r²SCAN+U run on B2MgO4 [Pc] finished: formation energy from the elements = -2.78 eV per atom
DFT-r2SCAN run on O6SbScSr2 [R-3] finished: formation energy from the elements = -2.96 eV per atom
DFT-r2SCAN run on B2Cd7Ti2 [P-6m2] finished: formation energy from the elements = -0.31 eV per atom
r²SCAN+rVV10 run on Ac2Rb2S3Se [Pm] finished: formation energy from the elements = -2.16 eV per atom
r²SCAN+U run on Ba2O6TiU [I4/mmm] finished: formation energy from the elements = -3.42 eV per atom
r²SCAN+rVV10 run on RbSmTe2 [R-3m] finished: formation energy from the elements = -1.66 eV per atom
DFT-r2SCAN run on MgS2 [Pbca] finished: formation energy from the elements = -1.09 eV per atom
DFT-r2SCAN run on Be2F6NaRb [C2/m] finished: formation energy from the elements = -3.33 eV per atom
DFT-r2SCAN run on Li3PS4 [P6_3mc] finished: formation energy from the elements = -1.05 eV per atom
DFT-r2SCAN run on LiClO4 [I-4] finished: formation energy from the elements = -0.64 eV per atom; vs lab value: LiClO4 (Pnma): formation enthalpy -380 kJ/mol (at 298 K, by solution calorimetry)
DFT-r2SCAN run on Li2Ni3P3 [P4/nmm] finished: formation energy from the elements = -0.65 eV per atom
r²SCAN+U run on CoSiO3 [R-3] finished: formation energy from the elements = -2.30 eV per atom
DFT-r2SCAN run on AlFe2V [Fm-3m] finished: formation energy from the elements = -0.26 eV per atom
DFT-r2SCAN run on CuS6Zr3 [Cm] finished: formation energy from the elements = -1.58 eV per atom
r²SCAN+D3 run on BiSbTe3 [R3m] finished: formation energy from the elements = -0.20 eV per atom
DFT-PBE run on GeO3Ti [C2/m] finished: formation energy from the elements = -2.27 eV per atom
r²SCAN+rVV10 run on As2Cu2I2Te3 [P-3m1] finished: formation energy from the elements = -0.07 eV per atom
r²SCAN+rVV10 run on MgS4SiSr [I-4] finished: formation energy from the elements = -1.54 eV per atom
PBE+U run on AsFeMnO5 [C2/c] finished: formation energy from the elements = -1.73 eV per atom
DFT-PBE run on B2 AuY finished: formation energy from the elements = -0.88 eV per atom
r²SCAN+rVV10 run on CdZnS2 [I-42d] finished: formation energy from the elements = -0.87 eV per atom
r²SCAN+U run on CoFe2HfO6 [R3] finished: formation energy from the elements = -2.22 eV per atom
HSEsol run on AgCl6Cs2Na [I4/mmm] finished: formation energy from the elements = -1.36 eV per atom
DFT-r2SCAN run on BaFe2N2 [Ibam] finished: formation energy from the elements = -0.44 eV per atom